{"compound": "Mg2CdZnO4", "space_group": "P4/mmm, no. 123", "method": "r2SCAN", "electron effective mass [m0]": 0.24}
{"compound": "BeZn2SSe2(11-20)", "space_group": "P3m1, no. 156", "system": "film thickness 9.5 Å", "method": "r2SCAN", "γ_surf [J/m2]": 0.30}
{"compound": "W2C (tungsten semicarbide)", "space_group": "Pbcn, no. 60", "system": "B_C, 1 out of 8", "method": "MACE-MPA-0 (machine-learned potential)", "ΔE_sub [eV]": -0.08}
{"compound": "ferroelectric orthorhombic zirconium dioxide", "system": "neutral Va_Zr, calculated in a cell of 24 atoms", "method": "PBEsol", "M_tot per cell [Bohr magnetons]": 4, "largest local spin magnetic moment μ_spin [Bohr magnetons]": 0.598}
{"compound": "anatase hafnia", "space_group": "I4_1/amd, no. 141", "method": "HSE06@PBE", "computed lowest direct band-gap energy E_dir [eV]": 6.572, "measured": "HfO2 (phase not stated): smallest direct gap 5.9 eV"}
{"compound": "RbF (rubidium fluoride)", "space_group": "Fm-3m, no. 225", "system": "(001) facet, film thickness 5.5 Å", "method": "LAK", "ionization potential (IP) [eV]": 6.03}
{"compound": "WNb(100)", "space_group": "Cmmm, no. 65", "system": "film thickness 11.2 Å", "method": "WC", "N(E) within ~0.2 eV of EF [states/eV per atom]": 1.161}
{"compound": "petříčekite (copper diselenide)", "method": "PBE", "N(E) within ~0.4 eV of EF [states/eV per atom]": 0.494}
{"compound": "Sr2MgB2O6", "space_group": "C2/m, no. 12", "system": "Ge_B, x_Ge = 25%", "method": "PBE+D3", "computed maximum gap around the Fermi energy [eV]": 2.249, "computed E_gap (HOMO-LUMO) [eV]": 0.310, "measured": "undoped Sr2MgB2O6 (C2/m): optical gap 7.21 eV (single crystal, UV cut-off edge in transmission)"}
{"compound": "BiSbSe3", "system": "neutral Sb vacancy in a sheet, 35-atom cell, from the pure elements", "method": "PBEsol", "defect formation enthalpy ΔHf [eV]": 2.45}
{"compound": "fcc copper(111)", "system": "film thickness 4.2 Å", "method": "PW91", "N(E) within ~0.2 eV of EF [states/eV per atom]": 0.351}
{"compound": "BeO", "space_group": "P42/mnm", "system": "Ga substituting for Be, 1 in 16", "method": "PBEsol", "ΔE_sub [eV]": 6.06}
{"compound": "Cd3F2Br4", "space_group": "I4/mmm", "system": "(100) surface, 7.9 Å film", "method": "PBEsol", "conduction band minimum below the vacuum level [eV]": 4.81}
{"compound": "TiWRu2", "space_group": "P4/mmm", "system": "(110) surface, 8.4 Å film", "method": "PET-OMat-S (machine-learned potential)", "γ_surf [J/m2]": 2.36}
{"compound": "In2Ga2S3Te", "space_group": "Cm", "method": "PET-OMAD-S+D3(BJ) (machine-learned potential)", "remark": "without LO-TO splitting", "highest-frequency Γ mode without LO–TO splitting [cm-1]": 347}
{"compound": "Pt2GeSi", "space_group": "P4mm", "system": "(110) surface, 7.3 Å film", "method": "PBEsol", "nearest-neighbor distance averaged over all atoms [Å]": 2.467, "geometric slab thickness excluding atomic radii [Å]": 5.092, "shortest interatomic distance [Å]": 2.442}
{"compound": "Sc2GaAlO6", "space_group": "R3, no. 146", "system": "Si_Ga, 1 out of 4", "method": "r2SCAN", "M_tot per cell [Bohr magnetons]": 0.999, "largest local spin magnetic moment μ_spin [Bohr magnetons]": 0.079}
{"compound": "Sn3MoO8", "space_group": "Immm, no. 71", "method": "PET-OMat-S (machine-learned potential)", "Debye temperature from elastic constants [K]": 476.4}
{"compound": "Fe2PtPd", "space_group": "Pmmm, no. 47", "method": "LDA", "remark": "without LO-TO splitting", "highest-frequency Γ mode without LO–TO splitting [cm-1]": 251}
{"compound": "LuRuS2", "space_group": "R-3m", "system": "(11-20) surface, 5.8 Å film", "method": "PBE", "N(E) within ~0.2 eV of EF [states/eV per atom]": 0.646}
{"compound": "GaPO4 (gallium orthophosphate)", "space_group": "I-4, no. 82", "system": "(100) facet, film thickness 7.4 Å", "method": "PBEsol", "ionization potential (IP) [eV]": 8.59}
{"compound": "Mg2Zn2SnSiO8", "space_group": "Imm2", "method": "r²SCAN+D3(BJ)-ATM", "heat of formation [eV atom⁻¹]": -2.33}
{"compound": "Ba2PCl", "space_group": "R-3m, no. 166", "method": "HSE06@PBE", "computed lowest direct band-gap energy E_dir [eV]": 1.929}
{"compound": "GeBiSbSe4", "space_group": "R3m, no. 160", "system": "nanosheet, 2 monolayers", "method": "HSEsol", "remark": "doubtful: the step to a band edge, which was taken from another method's bands, may not hold here", "work function φ [eV]": 6.24}
{"compound": "Cs4Au7Sn2", "space_group": "R-3m", "system": "In substituting for Sn, 1 in 4", "method": "PBEsol", "N(E) within ~0.4 eV of EF [states/eV per atom]": 0.246}
{"compound": "ScNiSi", "space_group": "Pnma", "system": "(010) surface, 4.0 Å film", "method": "PBE", "γ_surf [J/m2]": 1.77}
{"compound": "InGaAsP(010)", "space_group": "Pmc2_1, no. 26", "system": "film thickness 14.3 Å", "method": "AM05", "computed lowest direct band-gap energy E_dir [eV]": 0.837}
{"compound": "TiVO4", "space_group": "P21/m", "method": "PBE", "largest local spin magnetic moment μ_spin [Bohr magnetons]": 1.011}
{"compound": "PdCoIr2Si8", "space_group": "Cmmm, no. 65", "system": "Pt_Ir, 1 out of 4", "method": "AM05", "remark": "doubtful: it includes the strain energy of another functional's geometry", "ΔE_sub [eV]": 0.01}
{"compound": "HfZr2Sn3N8", "space_group": "C2/m, no. 12", "method": "PBE", "mixing energy relative to Hf3Sn3N8 and Zr3Sn3N8 in the R-3m structure [meV/atom]": 1.328}
{"compound": "Mg2SnSiP4", "space_group": "I-4, no. 82", "method": "MACE-MPA-0 (machine-learned potential)", "heat of formation [eV atom⁻¹]": -0.39}
{"compound": "HfSeTe", "space_group": "P-6m2", "system": "Ta substituting for Hf (next to 6 Te), 25% Ta", "method": "optB88-vdW", "N(E) within ~0.4 eV of EF [states/eV per atom]": 0.529}